Calculated properties

compound; symmetry; case; theory; remark; result; expt.
Nb2ZrCN2; I4/mmm, no. 139; -; PET-OMat-S (machine-learned potential); without LO-TO splitting; highest phonon wavenumber at q = 0 (without LO–TO splitting) 645 cm^-1; -
Nb2AsP; Imm2; +3.6% shear strain between [100] and [010]; DFT (PBE); doubtful; DOS near EF (about ±0.2 eV) 0.185 states/eV per atom; -
theta-aluminum oxide; C2/m, no. 12; (001) in-plane biaxial strain of +1.6%, no out-of-plane cell relaxation; rigid-ion Morse (force field); -; "strain energy Es 6.567 meV/atom; mean biaxial stress (tension positive) 7.196 GPa"; -
stannic oxide; P3_221, no. 154; -; DFT (PBEsol); -; lowest zone-center optical phonon frequency (negative if imaginary) 95.62 cm^-1; -
ScInGa2O6; R3, no. 146; +2% strain along the [1-100] axis, no transverse cell relaxation; DFT (PBEsol); -; "average distance from each atom to its closest neighbor 1.979 Å; shortest In–neighbor distance in the first coordination shell 2.120 Å; longest In bond length in the first coordination shell 2.267 Å"; -
Na2V3O8; P4bm, no. 100; -; PBE+U; -; ΔEf -2.36 eV/atom; -
WSn2TaS8; P3m1, no. 156; -; DFT (LDA); -; average volume per atom 19.2 A^3/atom; -
Cd2SSe; P-6m2, no. 187; -; DFT (PBEsol); -; lowest zone-center optical phonon frequency (negative if imaginary) 60.57 cm^-1; -
rock-salt LaTe; Fm-3m; -; DFT (PBEsol); -; average volume per atom 32.5 A^3/atom; volume 32.91 Å³/atom (diffraction)
SnZrO3; R3m, no. 160; +1% (0001) biaxial strain; DFT (PBEsol); -; "lattice parameter along the a axis 5.943 Å; c-axis lattice parameter 7.155 Å; D_calc 5.870 g/cm^3; average distance from each atom to its closest neighbor 2.070 Å; shortest O–neighbor distance in the first coordination shell 2.032 Å; longest O bond length in the first coordination shell 2.224 Å"; -
wurtzite boron nitride; -; (0001) in-plane biaxial strain of +1.5%, no out-of-plane cell relaxation; non-SCC DFTB (tight binding); without LO-TO splitting; highest phonon wavenumber at q = 0 (without LO–TO splitting) 938 cm^-1; unstrained BN (hexagonal, AA' stacking, P63/mmc): highest zone-centre phonon 1366 cm⁻¹ (Raman spectroscopy)
trigonal selenium; P3_221, no. 154; -; PBEsol+D3(BJ); -; calculated energy band gap 0.00 eV; band gap 1.8 eV (0 K)
SnGeO4; Cmmm, no. 65; +3% uniaxial deformation along [001]; DFT (PBE); -; average volume per atom 11.2 A^3/atom; -
stishovite (silicon dioxide); -; -; GLLB-SC; -; calculated lowest direct bandgap 8.617 eV; optical gap 8.75 eV (single crystal, 290 K, optical absorption threshold)
In2YAl3N6; Cm, no. 8; -0.5% (001) biaxial strain; PET-OMat-S (machine-learned potential); -; average volume per atom 13.4 A^3/atom; -
Ga2NP; P3m1, no. 156; keeping the Al2NP lattice; PET-OMAD-S (machine-learned potential); -; lowest zone-center optical phonon frequency (negative if imaginary) 87.94 cm^-1; -
CoCu; P-6m2; -; DFT (r2SCAN); doubtful: it includes the strain energy of another functional's geometry; ΔEf 0.11 eV/atom; -
CuGaTi2O6; R3; -0.8% uniaxial strain along [1-100]; SevenNet-0 (machine-learned potential); -; "strain energy Es 0.384 meV/atom; σ (uniaxial, tension positive) -1.447 GPa"; -
MoSe2; -; sheet, on the lattice of MoS2; hybrid DFT (HSE06); -; IP 5.56 eV; -
InGaSb2; P3m1, no. 156; -3% uniaxial deformation along [0001]; DFT (PBEsol); -; average volume per atom 31.1 A^3/atom; -
BiNbO4; Cmmm; -; DFT (PBEsol); -; "D_calc 7.253 g/cm^3; average distance from each atom to its closest neighbor 2.032 Å; lattice parameter along the a axis 7.172 Å; lattice constant b 7.265 Å; c-axis lattice parameter 3.215 Å; ⟨d⟩ from the Nb site to its 6 NNs 2.007 Å"; BiNbO4 (phase not stated): density 7.297 g/cm³ (from XRD lattice parameters)
CdZn3O4; Cm; +1% uniaxial strain along [100]; GLLB-SC; -; electron band mass 0.20 m_e; -
marcasite FeS2; Pnnm; +1.6% uniaxial strain along [001]; DFT (r2SCAN); -; "strain energy Es 2.780 meV/atom; σ (uniaxial, tension positive) 4.293 GPa"; -
Ge2SSe; Pmn2_1, no. 31; -; revTPSS; doubtful: it includes the strain energy of another functional's geometry; ΔEf -0.28 eV/atom; -
Pb2SSe; C2/m, no. 12; -; DFT (PBE); doubtful; hole conductivity effective mass (directional harmonic mean) 0.132 m_e; -
CoTe; P63/mmc; -0.75% biaxial strain in the (0001) plane; DFT (PBE); -; "electronic DOS g(EF) 0.835 states/eV per atom; strain energy Es 1.284 meV/atom; mean biaxial stress (tension positive) -1.623 GPa"; -
IrRuCl6; -; sheet, +2% uniaxial strain along a shortest lattice vector, other dimensions held; DFT (PBE); -; E_vac − EF 5.92 eV; -
KNaTa2S6; P4/mmm; -; DFT (PBEsol); -; "D_calc 4.642 g/cm^3; average distance from each atom to its closest neighbor 2.593 Å; lattice parameter along the a axis 4.795 Å; c-axis lattice parameter 9.588 Å; ⟨d⟩ from the S site to its 2 NNs 2.398 Å"; -
Li7TaO6; R3, no. 146; -; DFT (PBEsol); -; "D_calc 4.204 g/cm^3; average distance from each atom to its closest neighbor 1.919 Å; lattice parameter along the a axis 5.532 Å; c-axis lattice parameter 14.56 Å; ⟨d⟩ from the Ta site to its 6 NNs 2.008 Å"; -
SnSiO4; Pmmm, no. 47; P = 20 GPa; PET-OMAD-S (machine-learned potential); -; average volume per atom 9.4 A^3/atom; -
Sc2SrSnO6; R3, no. 146; -; DFT (r2SCAN); doubtful; hole conductivity effective mass (directional harmonic mean) 2.542 m_e; -
TaCuS2; P6_3mc, no. 186; -1.5% (0001) biaxial strain; DFT (LDA); -; DOS near EF (about ±0.2 eV) 0.043 states/eV per atom; -